We ran r2SCAN meta-GGA on intermetallic Y<sub>2</sub>Fe<sub>3</sub>Al in R-3m, No. 166 and found that its atomic volume is 18 Å^3/atom.

When intermetallic Fe<sub>2</sub>Co<sub>3</sub>Al in P4/mmm, No. 123 is calculated with r2SCAN meta-GGA, the atomic volume is 11 Å^3/atom.

We ran r2SCAN+U on the magnesium molybdenum oxide MgMoO<sub>4</sub> in P2<sub>1</sub>/c, No. 14 and found that its atomic volume is 16 Å^3/atom. Experiment gives MgMoO4 (C2/m) a volume of 13.23 Å³/atom (293 K, diffraction).

We ran r2SCAN meta-GGA on Ca<sub>2</sub>Sc<sub>7</sub>Ni<sub>6</sub>Bi<sub>7</sub>Te<sub>2</sub> in I-4m2, No. 119 (without spin polarization) and found that its atomic volume is 23 Å^3/atom.

We ran GGA-PBEsol on MgNi4H4 in I4/m and found that its atomic volume is 7 Å^3/atom.

We ran DFT-LDA on the magnesium palladium arsenide MgPdAs in F-43m, No. 216 and found that its atomic volume is 18 Å^3/atom.

When TlPbLaSi<sub>3</sub>O<sub>9</sub> in P-1, No. 2 is calculated with r2SCAN meta-GGA, the atomic volume is 15 Å^3/atom.

We ran r2SCAN meta-GGA on KReO4 in I41/amd and found that its atomic volume is 19 Å^3/atom. As measured, KReO4 (I41) has a volume of 16.84 Å³/atom (diffraction).